Computed values

Formula & Space group & lab value & Method & Result \\
\hline
ZnVP$_{2}$O$_{7}$ & P2$_{1}$/c, No. 14 & - & r²SCAN+U & volume 11 Å³ per atom \\
indium niobium telluride (In$_{3}$NbTe$_{4}$) & I-43m, No. 217 & - & HSE06 & theoretical least direct gap 1.47 eV \\
zinc-blende CdTe & - & band gap = 1.45 eV (298 K), band gap = 1.5 eV (zinc blende) & QSGW with the vertex & band gap by QSGW with the vertex 1.94 eV; least direct gap by QSGW with the vertex 1.94 eV \\
technetium phosphide (Tc$_{3}$P) & Pnma, No. 62 & - & r2SCAN & density 9.86 g/cm³; cohesive energy 5.85 eV/atom; states at Fermi level 0.738 per eV per atom \\
SO$_{2}$ & Aea2, No. 41 & volume = 18.45 Å³/atom (143 K, diffraction) & rev-vdW-DF2 & volume 18 Å³ per atom \\
lithium gold fluoride (LiAu$_{2}$F$_{6}$) & C2/c, No. 15 & - & r2SCAN & density 6.46 g/cm³; cohesive energy 3.06 eV/atom \\
Ra2YTaO6 & Fm-3m & - & r2SCAN & energy of formation -3.4 eV per atom \\
manganese chloride (MnCl$_{2}$) & Pnnm, No. 58 & - & r²SCAN+U & net moment 0.0 μB per atom \\